Computed values

Compound, Space group, Theory, Incompressibility [GPa], lab value
BaSi4O9, P321, DFT-r2SCAN, 121, -
orthorhombic BaPd5Sn3, Cmcm, DFT-r2SCAN, 96, -
Al2Se3, Cc, DFT-r2SCAN, 33, -
trigonal SrMg2N2, P-3m1, DFT-r2SCAN, 102, -
monoclinic HfTe3, P21/m, r2SCAN+rVV10, 36, "bulk modulus = 45.3 GPa (295 K, high-pressure synchrotron powder diffraction)"
Hg3SeF4, Cc, r2SCAN+rVV10, 37, -
trigonal CaBeO2, P3121, DFT-r2SCAN, 144, -
cubic Sr11Ga4Sn3, Fm-3m, DFT-PBEsol, 30, -
orthorhombic Sc2Pt, Pnma, DFT-r2SCAN, 97, -
monoclinic Nb3SBr6Cl, Cm, r2SCAN+rVV10, 33, -
orthorhombic CaNb2O4, Pbcm, DFT-r2SCAN, 167, -
BiSbTe3, P2/m, r2SCAN+rVV10, 30, -
Cu2ZrTe3, C2/m, DFT-PBEsol, 48, -
tetragonal HfCuGe2, P4/nmm, DFT-r2SCAN, 131, -
Cs2PbO2, P-1, r2SCAN+rVV10, 22, -
monoclinic ZnBe2Se3, Cc, r2SCAN+rVV10, 76, -
GaO, Imm2, DFT-r2SCAN, 76, -
murdochite-type Mg6MnO8, -, r2SCAN+U, 152, -
hexagonal Y2ReAl3, P63/mmc, DFT-r2SCAN, 107, -
ThO, Fm-3m, DFT-r2SCAN, 173, -
rhombohedral PrBiSe2, R-3m, r2SCAN+rVV10, 44, -
ZnBeSe2, I-42d, DFT-r2SCAN, 72, -
rhombohedral Sc5BSe4, R-3m, r2SCAN+rVV10, 86, -
NbCrGe, P-62m, DFT-PBEsol, 215, -